DFT results

| Formula | Symmetry | System | Theory | Remark | Maximum zone-center phonon frequency (no LO-TO splitting) [cm-1] | experiment |
|---|---|---|---|---|---|---|
| NiAgSn8 | C222 | - | DFT-r2SCAN | without LO-TO splitting | 170 | - |
| Ni2Ga2Sn | #164 | under biaxial strain of -4.5% in the (0001) plane | DFT-r2SCAN | without LO-TO splitting | 260 | - |
| PbBrI | #166 | - | DFT (LDA) | without LO-TO splitting | 141 | - |
| Tl2VF6 | #225 | +1.6% strain along the [111] axis, no transverse cell relaxation | DFT-r2SCAN | doubtful: the cells may be in different spin or electronic states, so their differences needn't come from the stated change; without LO-TO splitting | 593 | - |
| BaAg4La | #216 | - | DFT-PBEsol | without LO-TO splitting | 156 | - |
| chalcopyrite CdSnSb2 | - | under biaxial strain of +1.2% in the (100) plane | DFT-PBEsol | without LO-TO splitting | 175 | - |
| InGa4P3As2 | R3m | +1.5% uniaxial strain along [11-20] | DFT-PBEsol | without LO-TO splitting | 371 | - |
| ScNiAl | P-62m | - | DFT-PBEsol | without LO-TO splitting | 332 | - |
| HfNbSe2Te2 | #164 | - | rVV10 | without LO-TO splitting | 256 | - |
| BCl | #137 | P = 1.5 GPa | r2SCAN+D3(BJ) | without LO-TO splitting | 1389 | BCl (P42/nmc) at ambient pressure: highest zone-centre phonon 1302 cm⁻¹ (Raman and infrared spectroscopy) |
| GaAl4N5 | #87 | P = 4 GPa | DFT-r2SCAN | without LO-TO splitting | 732 | - |
| ZrHfGeS6 | #156 | lattice parameters set to ZrTiGeS6 values | rVV10 | without LO-TO splitting | 367 | - |
| r-BN | R3m | -1% uniaxial strain along [11-20] | rev-vdW-DF2 | without LO-TO splitting | 1376 | unstrained BN (rhombohedral, ABC stacking, R3m): highest zone-centre phonon 1366 cm⁻¹ (powder, Raman spectroscopy) |
| Ba2CeRuO6 | #225 | - | SevenNet-0 (machine-learned potential) | without LO-TO splitting | 682 | - |
| V3W2 | #139 | - | DFT-PBEsol | without LO-TO splitting | 301 | - |
| Sn2S3Se | #2 | under biaxial strain of +1.6% in the (100) plane | r2SCAN+D3(BJ) | without LO-TO splitting | 320 | - |
| Cu2ZrTe3 | #12 | P = 2 GPa | DFT-r2SCAN | without LO-TO splitting | 244 | - |
| Zn4SSe3 | #121 | - | DFT-r2SCAN | without LO-TO splitting | 295 | - |
| TiHg | Pmma | on the lattice of TiAu | DFT-HSE06 | without LO-TO splitting | 271 | - |
| La2CrMoO8 | #5 | - | DFT-PBEsol | without LO-TO splitting | 814 | - |
| K3RbBeSb2 | #160 | - | DFT-PBEsol | without LO-TO splitting | 707 | - |
| NiAs-type cobalt(II) sulfide | - | - | DFT-r2SCAN | without LO-TO splitting | 326 | - |
| InAgSn8 | C222 | - | DFT-r2SCAN | without LO-TO splitting | 135 | - |
| Sr3Ca3GeS8 | #166 | - | DFT-PBEsol | without LO-TO splitting | 275 | - |
| La5AuS8 | #82 | - | DFT-r2SCAN | without LO-TO splitting | 288 | - |
| CaHg2 | #74 | - | DFT-r2SCAN | doubtful; without LO-TO splitting | 200 | - |
| HfZr3C4 | #139 | - | DFT-r2SCAN | without LO-TO splitting | 608 | - |
| rock-salt NbC | Fm-3m | - | DFT-PBEsol | without LO-TO splitting | 541 | zone-centre TO phonon 17 THz (zone-centre optical mode, TO and LO not distinguished) |
| Cr2Ta2C3 | #12 | under biaxial strain of +2% in the (010) plane | DFT-r2SCAN | without LO-TO splitting | 709 | - |
| BeTe | F-43m | +6.75% shear strain between [110] and [001] | PBEsol+D3(BJ) | without LO-TO splitting | 509 | BeTe (F-43m): highest zone-centre phonon 461 cm⁻¹ (film, Raman scattering) |
| Ti2Ru3Al | P4/mmm | +3.6% biaxial strain in the (001) plane | DFT-r2SCAN | without LO-TO splitting | 373 | - |
| V4WRu | #65 | under biaxial strain of -1% in the (001) plane | DFT-PBEsol | without LO-TO splitting | 343 | - |